Computed values

| crystal | space group | measured | theory | V/N [A^3/atom] |
|---|---|---|---|---|
| TaOsGe | Pnma | - | r2SCAN | 15.5 |
| Na2SiH6 | P-3m1 | - | r2SCAN | 9.4 |
| lithium telluride | F-43m | Li2Te (Fm-3m): volume 22.93 Å³/atom (diffraction) | HSE06 | 20.8 |
| IrAl2Si | P63/mmc | - | r2SCAN | 14.9 |
| magnesium imide | P4/nmm | MgNH (P6/m): volume 11.87 Å³/atom (300 K, diffraction) | r2SCAN | 11.3 |
| BeB2C2 | Pmc21 | - | r2SCAN | 7.9 |
| α-bismuth(III) telluride | - | volume 33.87 Å³/atom (diffraction) | rev-vdW-DF2 | 35.2 |
| TiRe2Al | Fm-3m | - | r2SCAN | 14.6 |